| Formula | Symmetry | Case | Theory | Remark | Result | measured |
|---|---|---|---|---|---|---|
| Co2SbAsS2 | P21, #4 | +3% axial strain along [001] at fixed cross-section | DFT-PBEsol | - | lowest zone-centre optic mode frequency (negative when imaginary) 120.2 1/cm | - |
| CoMoNb2 | P4/mmm, #123 | ε_[001] = +3.6%, uniaxial | PBEsol+DMFT | - | max. long-lived d moment (PM state) 0.687 μB; maximum instantaneous local moment of a d shell 1.740 μB; effective mass enhancement 1.671 | - |
| Ga2CrSe4 | P-3m1, #164 | lattice fixed to that of CrGa2S4 | PBEsol+DMFT | - | max. long-lived d moment (PM state) 3.840 μB; maximum instantaneous local moment of a d shell 3.982 μB | - |
| Y2Si2O7 | Fd-3m, #227 | - | DFT-r2SCAN | - | mh* (harmonic average over directions) 1.489 m0 | - |
| Au5Mn | P-62m, #189 | at p = 3 GPa | DFT-PBEsol | - | lowest zone-centre optic mode frequency (negative when imaginary) 56.08 1/cm | - |
| GaAuBe2Se4 | I-42m, #121 | - | MACE-MPA-0+D3(BJ) (machine-learned potential) | - | cell volume per atom 20.3 A^3/atom | - |
| Ba3O2Se | P-3m1, #164 | - | DFT-PBEsol | - | K0 60 GPa | - |
| Zn4BeSe5 | R3m, #160 | - | optB86b-vdW | - | theoretical min. direct gap 1.535 eV | - |
| AlZn4 | Cmmm, #65 | - | DFT-r2SCAN | - | cell volume per atom 16.2 A^3/atom | - |
| ZnCaCs2As2 | P-4m2, #115 | - | HISS | - | highest Γ-point phonon frequency of the simulation cell 256.4 1/cm | - |
| TaV2N3 | P63mc | - | SCAN | - | mean density of states in a window of roughly ±0.4 eV centred on EF 0.507 states/eV per atom | - |
| Ag2HfCl6 | R-3 | - | r²SCAN+SOC | - | cell volume per atom 25.1 A^3/atom | - |
| SnZn2GePAs3 | P1, #1 | - | DFT-r2SCAN | - | formation energy -0.25 eV atom⁻¹ | - |
| Mo3Nb2Ta | Cmmm, #65 | - | DFT-r2SCAN | - | mean density of states in a window of roughly ±0.2 eV centred on EF 0.665 states/eV per atom; directionally averaged bare plasma frequency 7.690 eV; product of resistivity and electron mean free path, averaged over directions 7.043 10⁻¹⁶ Ω m² | - |
| Fe2CrCSn | P4/mmm, #123 | - | r²SCAN+rVV10 | - | mean density of states in a window of roughly ±0.2 eV centred on EF 0.659 states/eV per atom; spin polarisation in the vicinity of the Fermi level -23.99 %; largest atomic spin magnetic moment 2.523 μB | - |
| HgPbSeTe | P-6m2, #187 | lattice fixed to that of SnHgSeTe | DFT-HSE06 | - | mean density of states in a window of roughly ±0.2 eV centred on EF 0.115 states/eV per atom | - |
| Al2Ag2SSe3 | C2, #5 | ε_[100] = +1.2%, uniaxial | DFT-PBEsol | - | lowest zone-centre optic mode frequency (negative when imaginary) 24.84 1/cm | - |
| zinc-blende GaAs | F-43m, #216 | strained +2.25% in shear between [110] and [001] | DFT-PBEsol | without LO-TO splitting | top zone-centre optical mode 267 1/cm | unstrained GaAs (F-43m): highest zone-centre phonon = 269 cm⁻¹ (far-infrared ellipsometry) |
| Ba2Ca2O2SeTe | P3m1 | - | r²SCAN+D3(BJ) | without LO-TO splitting | top zone-centre optical mode 551 1/cm | - |
| PdNi5Ti2 | I4/mmm, #139 | - | DFT (LDA) | doubtful: it includes the strain energy of another functional's geometry | formation energy -0.50 eV atom⁻¹ | - |
| GeSi3 | I-42d | - | mBJ | - | theoretical electronic band gap 1.21 eV | - |
| In3GaBAs5 | Cm, #8 | - | DFT-r2SCAN | doubtful: the gap is so narrow that the bands may be inverted | conduction-band effective mass 0.03 m0 | - |
| Zn2AuRu | Fm-3m, #225 | - | PET-MAD-S 1.6 (machine-learned potential) | - | formation energy -0.14 eV atom⁻¹ | - |
| AlY3Mg2 | P-3m1, #164 | - | DFT-PBEsol | - | lowest zone-centre optic mode frequency (negative when imaginary) 93.43 1/cm; ab-plane electron-phonon resistivity at 300 K 52.97 μΩ·cm; phonon contribution to the c-axis resistivity at 300 K 55.07 μΩ·cm; electron-phonon interaction constant lambda 0.411; electron mean free path (EMFP) at 300 K 3.314 nm | - |
| ferroelectric LiTaO3 | R3c | +1.6% biaxial strain in the (10-10) plane | GW (G0W0 from PBEsol) | - | theoretical min. direct gap 5.450 eV | unstrained LiTaO3 (R3c): smallest direct gap = 4.9 eV (298 K) |
| Al2Cu2SeSTe2 | C2, #5 | - | DFT-HSE06 | - | cell volume per atom 23.8 A^3/atom | - |
| InCu2Mg | P4/mmm, #123 | - | DFT-PBEsol | - | K0 91 GPa | - |
| TiMo3Si2C6 | P3m1 | +1.5% uniaxial strain along [0001], other dimensions held | DFT-HSE06 | - | mean density of states in a window of roughly ±0.4 eV centred on EF 0.309 states/eV per atom; elastic strain energy 3.528 meV/atom; applied uniaxial stress (σ > 0 for tension) 6.172 GPa | - |
| AlZn2Ru4Ge | P4/mmm, #123 | - | DFT-PBEsol | without LO-TO splitting | top zone-centre optical mode 319 1/cm | - |
| C15b Laves phase SnCu4Mg | - | - | HISS+SOC | - | mean density of states in a window of roughly ±0.2 eV centred on EF 0.115 states/eV per atom | - |
| Al8Ti3Y | R3m, #160 | - | MACE-MPA-0 (machine-learned potential) | - | cell volume per atom 17.1 A^3/atom | - |
| NaCaIrH6 | F-43m | - | DSH | doubtful: the k-points may have missed a band edge, or a crossing of bands | theoretical electronic band gap 6.18 eV | - |